Q: What does r2SCAN give for Ta2CAs in R3m?
A: The phonon-limited basal-plane resistivity at room temperature is 24.13 uOhm cm, the phonon-limited electrical resistivity ρc at room temperature is 19.96 uOhm cm, the λep is 0.740 and the average distance an electron travels between collisions at room temperature is 5.114 nm.

Q: What does PBEsol give for YCo₂B₂ in I4/mmm?
A: The phonon-limited basal-plane resistivity at room temperature is 14.35 uOhm cm, the phonon-limited electrical resistivity ρc at room temperature is 8.142 uOhm cm, the λep is 0.216 and the average distance an electron travels between collisions at room temperature is 12.66 nm.

Q: What does r2SCAN give for AuAg₅ in P4/mmm?
A: The phonon-limited basal-plane resistivity at room temperature is 2.113 uOhm cm, the phonon-limited electrical resistivity ρc at room temperature is 2.645 uOhm cm, the λep is 0.159 and the average distance an electron travels between collisions at room temperature is 40.86 nm.

Task: estimate the r2SCAN result for Mo₃IrAgAl₃ in P3m1.
Answer: phonon-limited basal-plane resistivity at room temperature 158.0 uOhm cm, phonon-limited electrical resistivity ρc at room temperature 34.12 uOhm cm, λep 0.554 and average distance an electron travels between collisions at room temperature 4.208 nm

Task: estimate the r2SCAN result for NbRuSi in I4mm.
Answer: phonon-limited basal-plane resistivity at room temperature 40.44 uOhm cm, phonon-limited electrical resistivity ρc at room temperature 57.45 uOhm cm, λep 0.720 and average distance an electron travels between collisions at room temperature 2.909 nm

Task: estimate the PBEsol result for VCuAl2 in P4/mmm (on the lattice of VPtAl2).
Answer: phonon-limited basal-plane resistivity at room temperature 12.57 uOhm cm, phonon-limited electrical resistivity ρc at room temperature 9.813 uOhm cm, λep 0.142 and average distance an electron travels between collisions at room temperature 15.87 nm

Experimentally, LaIrP (I41md) has an electron–phonon coupling constant of 0.67.
Task: estimate the PBEsol result for LaIrP in I41md.
Answer: phonon-limited basal-plane resistivity at room temperature 125.6 uOhm cm, phonon-limited electrical resistivity ρc at room temperature 117.4 uOhm cm, λep 0.910 and average distance an electron travels between collisions at room temperature 1.804 nm

Task: estimate the r2SCAN result for LaRu₂SiP in I4mm.
Answer: phonon-limited basal-plane resistivity at room temperature 41.77 uOhm cm, phonon-limited electrical resistivity ρc at room temperature 15.13 uOhm cm, λep 0.411 and average distance an electron travels between collisions at room temperature 6.826 nm

Measurements on PdGe (Pnma) find a resistivity of 30 μΩ cm (film, 295 K).
Task: estimate the PBEsol result for PdGe in P4/nmm.
Answer: phonon-limited basal-plane resistivity at room temperature 12.78 uOhm cm, phonon-limited electrical resistivity ρc at room temperature 7.210 uOhm cm, λep 0.258 and average distance an electron travels between collisions at room temperature 17.27 nm

Task: estimate the r2SCAN result for MgPt₆Sn in P4/mmm (lattice fixed to that of MgPt₆Al).
Answer: phonon-limited basal-plane resistivity at room temperature 22.65 uOhm cm, phonon-limited electrical resistivity ρc at room temperature 22.14 uOhm cm, λep 0.399 and average distance an electron travels between collisions at room temperature 5.568 nm

Q: What does r2SCAN give for AlZr4InC2 in P-6m2?
A: The phonon-limited basal-plane resistivity at room temperature is 13.85 uOhm cm, the phonon-limited electrical resistivity ρc at room temperature is 84.05 uOhm cm, the λep is 0.234 and the average distance an electron travels between collisions at room temperature is 10.90 nm.

Q: What does PBEsol give for In2AlP3 in P-3m1 (-1% biaxial strain in the (0001) plane)?
A: The phonon-limited basal-plane resistivity at room temperature is 39.24 uOhm cm, the phonon-limited electrical resistivity ρc at room temperature is 39.80 uOhm cm, the λep is 0.929 and the average distance an electron travels between collisions at room temperature is 3.259 nm.

Task: estimate the PBEsol result for Zr₂PdN in R3m (lattice fixed to that of Ti₂PdN).
Answer: phonon-limited basal-plane resistivity at room temperature 10.67 uOhm cm, phonon-limited electrical resistivity ρc at room temperature 42.41 uOhm cm, λep 0.233 and average distance an electron travels between collisions at room temperature 10.45 nm

Measurements on TaGe2 (P6222) find a resistivity of 70.5 μΩ cm (298 K).
Q: What does r2SCAN give for tantalum digermanide in P4/nmm?
A: The phonon-limited basal-plane resistivity at room temperature is 20.81 uOhm cm, the phonon-limited electrical resistivity ρc at room temperature is 73.72 uOhm cm, the λep is 0.425 and the average distance an electron travels between collisions at room temperature is 6.438 nm.

Q: What does r2SCAN give for Mg₂Pt in I4/mcm?
A: The phonon-limited basal-plane resistivity at room temperature is 8.456 uOhm cm, the phonon-limited electrical resistivity ρc at room temperature is 14.83 uOhm cm, the λep is 0.191 and the average distance an electron travels between collisions at room temperature is 18.83 nm.

Q: What does PBEsol give for Mo5As2P3 in P-6m2 (on the lattice of Ta5As2P3)?
A: The phonon-limited basal-plane resistivity at room temperature is 20.44 uOhm cm, the phonon-limited electrical resistivity ρc at room temperature is 15.76 uOhm cm, the λep is 0.335 and the average distance an electron travels between collisions at room temperature is 6.611 nm.

Q: What does r2SCAN give for Mg₂CoAl₃ in P6₃/mmc?
A: The phonon-limited basal-plane resistivity at room temperature is 31.94 uOhm cm, the phonon-limited electrical resistivity ρc at room temperature is 19.66 uOhm cm, the λep is 0.411 and the average distance an electron travels between collisions at room temperature is 6.117 nm.

Q: What does r2SCAN give for Pt₂CuAl in P4/mmm?
A: The phonon-limited basal-plane resistivity at room temperature is 12.26 uOhm cm, the phonon-limited electrical resistivity ρc at room temperature is 8.943 uOhm cm, the λep is 0.170 and the average distance an electron travels between collisions at room temperature is 19.70 nm.

Task: estimate the r2SCAN result for BaZn in R-3m.
Answer: phonon-limited basal-plane resistivity at room temperature 43.31 uOhm cm, phonon-limited electrical resistivity ρc at room temperature 93.58 uOhm cm, λep 0.314 and average distance an electron travels between collisions at room temperature 6.734 nm

Task: estimate the r2SCAN result for Pt₂CuZn in I4/mmm.
Answer: phonon-limited basal-plane resistivity at room temperature 4.042 uOhm cm, phonon-limited electrical resistivity ρc at room temperature 3.319 uOhm cm, λep 0.176 and average distance an electron travels between collisions at room temperature 25.61 nm

Q: What does r2SCAN give for Y₂TeS in P6₃/mmc?
A: The phonon-limited basal-plane resistivity at room temperature is 28.23 uOhm cm, the phonon-limited electrical resistivity ρc at room temperature is 81.87 uOhm cm, the λep is 0.160 and the average distance an electron travels between collisions at room temperature is 14.19 nm.

In the lab, Ti (P63/mmc) shows a resistivity of 45.35 μΩ cm (single crystal, in the basal plane, 273 K), a resistivity of 48 μΩ cm (hexagonal, single crystal, along c, 298 K) and an electron–phonon coupling constant of 0.38 (hcp).
Task: estimate the PBEsol result for α-titanium (remark: doubtful).
Answer: phonon-limited basal-plane resistivity at room temperature 56.02 uOhm cm, phonon-limited electrical resistivity ρc at room temperature 52.60 uOhm cm, λep 0.698 and average distance an electron travels between collisions at room temperature 2.424 nm

Task: estimate the r2SCAN result for Zr2ZnAl3 in R-3m.
Answer: phonon-limited basal-plane resistivity at room temperature 20.94 uOhm cm, phonon-limited electrical resistivity ρc at room temperature 22.71 uOhm cm, λep 0.135 and average distance an electron travels between collisions at room temperature 11.42 nm

Task: estimate the PBEsol result for MgIn₂ in R32.
Answer: phonon-limited basal-plane resistivity at room temperature 10.83 uOhm cm, phonon-limited electrical resistivity ρc at room temperature 10.49 uOhm cm, λep 0.784 and average distance an electron travels between collisions at room temperature 8.212 nm

Q: What does PBEsol give for ZrPd2Cu in I4/mmm (on the lattice of ZrPd2Au)?
A: The phonon-limited basal-plane resistivity at room temperature is 12.79 uOhm cm, the phonon-limited electrical resistivity ρc at room temperature is 14.59 uOhm cm, the λep is 0.205 and the average distance an electron travels between collisions at room temperature is 11.56 nm.

Q: What does r2SCAN give for RuCo4Al5 in P4/mmm?
A: The phonon-limited basal-plane resistivity at room temperature is 7.256 uOhm cm, the phonon-limited electrical resistivity ρc at room temperature is 6.674 uOhm cm, the λep is 0.112 and the average distance an electron travels between collisions at room temperature is 40.91 nm.

Q: What does PBEsol give for SrHfCu₄Al₂ in P-6m2 (lattice fixed to that of CaHfCu₄Al₂)?
A: The phonon-limited basal-plane resistivity at room temperature is 18.86 uOhm cm, the phonon-limited electrical resistivity ρc at room temperature is 95.55 uOhm cm, the λep is 0.315 and the average distance an electron travels between collisions at room temperature is 6.608 nm.

Q: What does r2SCAN give for Sc₃ZnAl₃Ge₂ in P-62m?
A: The phonon-limited basal-plane resistivity at room temperature is 39.60 uOhm cm, the phonon-limited electrical resistivity ρc at room temperature is 48.95 uOhm cm, the λep is 0.388 and the average distance an electron travels between collisions at room temperature is 5.008 nm.

Q: What does PBEsol give for VRh3 in P63/mmc?
A: The phonon-limited basal-plane resistivity at room temperature is 12.17 uOhm cm, the phonon-limited electrical resistivity ρc at room temperature is 10.26 uOhm cm, the λep is 0.277 and the average distance an electron travels between collisions at room temperature is 9.762 nm.

Task: estimate the r2SCAN result for WRh in P4/mmm.
Answer: phonon-limited basal-plane resistivity at room temperature 7.241 uOhm cm, phonon-limited electrical resistivity ρc at room temperature 7.207 uOhm cm, λep 0.345 and average distance an electron travels between collisions at room temperature 12.86 nm

Task: estimate the r2SCAN result for Ag₃Zn in I4/mmm.
Answer: phonon-limited basal-plane resistivity at room temperature 4.177 uOhm cm, phonon-limited electrical resistivity ρc at room temperature 4.325 uOhm cm, λep 0.299 and average distance an electron travels between collisions at room temperature 20.38 nm

Q: What does r2SCAN give for Y₃SbTe₂ in P-3m1?
A: The phonon-limited basal-plane resistivity at room temperature is 36.30 uOhm cm, the phonon-limited electrical resistivity ρc at room temperature is 33.72 uOhm cm, the λep is 0.531 and the average distance an electron travels between collisions at room temperature is 4.702 nm.